Calculated properties

crystal	space group	system	method	result	observed
Ge-IV	-	-	PBEsol	volume 21 Å³ per atom	Ge (Fd-3m): volume = 22.64 Å³/atom (298 K, diffraction)
ZrGeTe	P4/nmm, no. 129	-	r2SCAN	lowest optical phonon at the zone centre (negative if imaginary) 67.99 cm⁻¹	-
Cd4SrS5	R-3m, no. 166	-	PBEsol	energy of formation -0.8 eV per atom	-
SnSSe	P21/m	-1.6% biaxial strain in the (100) plane	B3PW91	computed smallest direct gap 1.925 eV	-